First-principles data

Calculations on W10O29 (P2/m) with revPBE yield a volume per atom of 14 A^3/atom. As measured, it has a volume of 13.67 Å³/atom (diffraction).
Calculations on HfAu3 (Pmmn) with optB88-vdW yield a lattice parameter along the a axis of 4.847 Å, a unit cell dimension b of 6.119 Å and a c-axis length of 4.942 Å.
Calculations on xenotime YPO$_{4}$ (I4$_{1}$/amd) with vdW-DF3-opt2 yield an E$_{f}$ of -3.2 eV/atom.
With PBE0, we obtain for pyrope (Mg$_{3}$Al$_{2}$Si$_{3}$O$_{12}$) (remark: the highest polar mode's) a transverse optical phonon frequency at the Γ point of 982 1/cm.